DFT results

Experiment gives BN (P63/mmc) a volume of 9.04 Å³/atom (diffraction).
Task: estimate the rev-vdW-DF2 result for h-BN.
Answer: volume 9.0 Å³/atom

Q: What does PBE give for MgC6 in P6/mmm?
A: The volume is 17.7 Å³/atom.

Task: estimate the LDA result for Sc₂Ge₂Se₅ in P3̄m1.
Answer: volume 22.2 Å³/atom

In the lab, unstrained C (Fd-3m) shows a volume of 5.67 Å³/atom (323 K, diffraction).
Task: estimate the SCC-DFTB (tight binding) result for C in Fd3̄m (biaxially strained by +1% in the (001) plane).
Answer: volume 5.7 Å³/atom